## In4Te2SeS in P3m1
PBE+D4 results
remark: doubtful: the gap is so narrow that the bands may be crossed or inverted
calculated direct gap E_g,dir: 0.171 eV

## ZnSc2SiO6 in I4/m
HSE06+D3(BJ) results
calculated direct gap E_g,dir: 4.146 eV

## Cu2TiWO6 in R-3
mBJ results
remark: doubtful: the gap is so narrow that the bands may be crossed or inverted
calculated direct gap E_g,dir: 0.138 eV

## Sr2HfZrO6 in Fm-3m
revPBE results
calculated direct gap E_g,dir: 3.633 eV

## tetragonal K2SnBr6 in P4/mnc, +2% uniaxial strain along [100], other dimensions held
HSE06@PBE results
calculated direct gap E_g,dir: 2.591 eV

## Mg3ZnGe2O8 in R-3m
DFT (PBEsol) results
calculated direct gap E_g,dir: 2.256 eV

## CsCl-type CsAu, at 8 GPa
GLLB-SC results
calculated direct gap E_g,dir: 2.048 eV

## Cs6OCl4 in R-3c, -0.8% uniaxial strain along [11-20]
PBE0@PBE results
calculated direct gap E_g,dir: 4.474 eV

## CsKTe in F-43m, on the lattice of CsKSe
GW (G0W0@PBE) results
calculated direct gap E_g,dir: 4.215 eV

## SrCaO2 in P4/mmm
GW (G0W0@PBE) results
calculated direct gap E_g,dir: 5.345 eV

## HfSeTe, 2D sheet, +1.5% biaxial strain in its plane
RPBE results
calculated direct gap E_g,dir: 0.929 eV

## NbVO5 in Cm, +3% biaxial strain in the (001) plane
hybrid DFT (HSE06) results
calculated direct gap E_g,dir: 3.287 eV

## Al2AsSb in P3m1
hybrid DFT (HSE06) results
calculated direct gap E_g,dir: 1.014 eV

## TiGeSi2O8 in Imm2
MS2 results
calculated direct gap E_g,dir: 2.291 eV

## LaYGa2O6 in P4/mmm, at 12 GPa
HSE06@PBE results
calculated direct gap E_g,dir: 4.999 eV

## Cd2SSe in P3m1, at 0.5 GPa
GW (G0W0@PBEsol) results
calculated direct gap E_g,dir: 1.405 eV

## PbCdSe2 in P3m1
HSE03 results
calculated direct gap E_g,dir: 2.112 eV

## SnSi3C4 in Amm2, -0.8% uniaxial strain along [100]
HSE06@PBE results
calculated direct gap E_g,dir: 2.072 eV

## LaScBiAlO6 in R3, +5.4% shear strain between [11-20] and [1-100]
DFT (PBE) results
calculated direct gap E_g,dir: 2.583 eV

## Hf2ZrGeO8 in P2/m
DFT (LDA) results
calculated direct gap E_g,dir: 2.476 eV

## hexagonal CdTe, +0.5% biaxial strain in the (0001) plane
GLLB-SC results
calculated direct gap E_g,dir: 1.503 eV
experimental value: CdTe (P63mc): band gap = 1.47 eV (film, UV-Vis absorption)

## Mg3ZnO4 in Pm-3m, at 10 GPa
DFT (LDA) results
calculated direct gap E_g,dir: 4.194 eV

## YTaO4 in P-4m2
hybrid DFT (HSE06) results
calculated direct gap E_g,dir: 4.194 eV
experimental value: YTaO4 (C2/c): band gap = 5.0 eV (transmittance)

## KNaPt4Se3S3 in Cm, +0.8% biaxial strain in the (001) plane
HSE06@PBE results
calculated direct gap E_g,dir: 1.689 eV